Crystal  Space group  System  Functional  Result  expt.
BaMnO2  Cmce  -  r2SCAN+U  magnetic moment per atom 0.00 μ_B/atom  -
rhombohedral LiCuPdI$_{6}$  R3, #146  -  r2SCAN+rVV10  heat of formation -0.42 eV/atom  -
Rb2K2PdH4  I4/mmm  -  r2SCAN+rVV10  heat of formation -0.29 eV/atom  -
orthorhombic BaSnS$_{3}$  Pnma, #62  -  r2SCAN+rVV10  magnetic moment per atom 0.00 μ_B/atom  -
monoclinic MgB$_{2}$O$_{4}$ (magnesium metaborate)  C2, #5  -  PBE0  theoretical bandgap 7.67 eV  -
triclinic Ag$_{2}$PdCl$_{5}$  P$\bar{1}$, #2  -  HSE06 hybrid DFT  theoretical bandgap 0.99 eV  -
tetragonal Mn$_{2}$Ni$_{4}$Al$_{2}$H  P4mm, #99  -  r2SCAN meta-GGA  heat of formation -0.36 eV/atom  -
YScSb  P4/nmm  -  DFT (PBE)  calculated density 5.49 g/cc; E$_{hull}$ (compound itself excluded from the hull) -54 meV atom⁻¹; atomization energy per atom 4.55 eV/atom; N(E$_{F}$) 0.79 per eV per atom  -
monoclinic Na$_{5}$BiO$_{4}$  Cm, #8  -  r2SCAN meta-GGA  heat of formation -1.41 eV/atom  -
triclinic CsGa$_{27}$Ge$_{25}$Te$_{26}$  P1, #1  no spin  r2SCAN+rVV10  calculated density 5.00 g/cc; atomization energy per atom 3.44 eV/atom  -
rhombohedral Sr$_{3}$Sb$_{2}$Te$_{2}$S$_{4}$  R$\bar{3}$m, #166  -  r2SCAN+rVV10  theoretical bandgap 1.02 eV  -
orthorhombic MoO$_{3}$ (molybdenum trioxide)  Cmcm, #63  -  r2SCAN+U  theoretical direct band gap 0.44 eV  MoO3 (orthorhombic alpha-MoO3, Pnma): smallest direct gap 3.2 eV (nanostructure, diffuse reflectance spectroscopy)